crystal  symmetry  case  observed  method  remark  result
BeWO₄  I-4  -  -  r2SCAN+rVV10  -  ρ 3.96 g/cm³; ΔE vs. competing phases 99 meV/atom; cohesion energy 6.39 eV atom⁻¹
Al₃S₄  Fd-3m  -  -  r2SCAN  -  magnetic moment per atom 0.0 Bohr magnetons per atom
BaTi₂O₃F₄  Fmm2  -  -  r2SCANh  -  calculated Eg^dir 4.79 eV; calculated band gap with SOC 4.59 eV; ρ 4.01 g/cm³; ΔE vs. competing phases 104 meV/atom
AgGa₃  Pm-3m  (221)-oriented surface  -  r2SCAN  -  surface energy γ 0.4 J m⁻²
TiMo₂Ge  Fm-3m  -  -  PBEsol  -  magnetic moment per atom 0.0 Bohr magnetons per atom
Na₄Pd₂O  I4/mmm  (103)-oriented surface  -  r2SCAN  -  surface energy γ 0.5 J m⁻²
alpha-Zn3P2  P42/nmc  (101) surface  -  r2SCAN  -  surface energy γ 0.4 J m⁻²
Ba₂Ru₃O₉  I23  -  -  r2SCAN  -  highest magnetic moment on any atom 1.29 μB; volume magnetization μ0M 0.00 T; absolute DOS spin polarization at EF 0.00 %; energy by which FM order is favored over the best competing order -112 meV per magnetic atom
LiInTe₂  Pmc2₁  -  -  PBEsol's bands and phonons, by Fröhlich's formula  -  Fröhlich coupling constant α of the more strongly coupled carrier 0.80
Zr2NbAl  Cmcm  (110) surface  -  r2SCAN  -  work function φ 3.8 eV
Na₂NiO₂  Immm  -  -  r2SCAN+U  -  bulk modulus K 83 GPa
cubic FeF₃  Pm-3m  -  FeF3 (Fd-3m): ordered moment = 3.32 μB (for Fe, by neutron scattering); FeF3 (R-3c): saturation magnetisation = 0.004 T (300 K, weak net moment of antiferromagnet)  r2SCAN+U  -  highest magnetic moment on any atom 4.08 μB; volume magnetization μ0M 0.00 T; energy by which FM order is favored over the best competing order -175 meV per magnetic atom
Zr₅Al₃C  P6₃/mcm  -  -  r2SCAN, for the best-conducting or the mean polarisation  above a zero of ε1 at 1.18 eV that is too damped to count  lowest plasmon energy for the electric field along the most conductive direction or averaged over directions 16.25 eV
marcasite FeTe₂  -  -  volume = 21.44 Å³/atom (diffraction)  r2SCAN  -  V/N 21 A^3/atom
Ti15MoN17Br15  P4mm  -  -  r2SCAN  -  magnetic moment per atom 0.0 Bohr magnetons per atom
Mn₃Sb₂S₆  Cmc2₁  -  -  r2SCAN+rVV10  -  highest magnetic moment on any atom 4.25 μB; volume magnetization μ0M 0.00 T; energy by which FM order is favored over the best competing order -60 meV per magnetic atom
ordered Hg₀.₂₅Cd₀.₇₅Se  Pmn2₁  (100)-oriented surface  -  r2SCAN+rVV10  -  surface energy γ 0.4 J m⁻²
Ca₄MgS₅  I4/mmm  (112)-oriented surface  -  r2SCAN  -  surface energy γ 0.6 J m⁻²
BN  F-43m  carriers: holes  -  a model fitted to full electron-phonon transport (PBEsol, on bands fitted to HSE06's, with spin-orbit coupling)  -  p-type PF_max (averaged over directions, model fitted to full electron-phonon matrix elements) 200 μW/(cm K²)
LiGaSiSe4  I-4  -  -  r2SCAN, static, by perturbation theory  -  largest zero-frequency second-harmonic coefficient d for co-polarized fields 31.76 pm/V; powder-averaged static SHG coefficient 23.25 pm/V
TaMoN  P4/nmm  (001)-oriented surface  -  r2SCAN  -  work function φ 2.7 eV
Fr₄SeCl₂  Cmmm  -  -  r2SCAN+rVV10  -  pressure coefficient of the mean refractive index 109.19 10⁻³ per GPa; maximum stress-optic coefficient 62.13 per TPa; largest Brillouin scattering figure of merit n⁷p²/ρv 1065 10⁻⁹ m² s/kg
ordered Sn₀.₂₅Ge₀.₇₅O₂  Cmmm  -  -  r2SCAN  -  magnetic moment per atom 0.0 Bohr magnetons per atom
Ta₃WNi₄B₄  Pmm2  -  -  r2SCAN  -  V/N 11 A^3/atom
Ca2FePdH6  P-3m1  -  -  r2SCAN  -  V/N 10 A^3/atom
Ta₃V₅O₂₀  P1  -  -  r2SCAN+U  -  ε∞ 4.60; lowest optical phonon frequency 26 cm-1; highest zone-centre phonon wavenumber with the longitudinal-optical (LO) correction 1067 cm-1; highest principal index of refraction 2.23; largest principal Born effective charge of V 9.57 e
Ca₄LaBi₃O  P4/mmm  (110)-oriented surface  -  r2SCAN  -  surface energy γ 0.7 J m⁻²
chalcopyrite CuGaS₂  -  -  -  DD-RSH-CAM with spin-orbit coupling  -  calculated bandgap difference (lowest direct − fundamental, DD-RSH-CAM) 0.00 eV
MgTiO2  C2/m  -  -  r2SCAN+U  -  shear modulus G 125 GPa; Young's modulus 302 GPa
As2Te2Se  R-3m  -  -  HSE06+D3, of the electrons alone, at long wavelengths  -  Δn 1.598; RI 6.219
Ca6Sn2NCl  Fm-3m  (110) surface  -  r2SCAN  -  surface energy γ 0.8 J m⁻²
SiTe₂O₈  P2₁  -  -  r2SCAN+rVV10  -  calculated electronic band gap 2.2 eV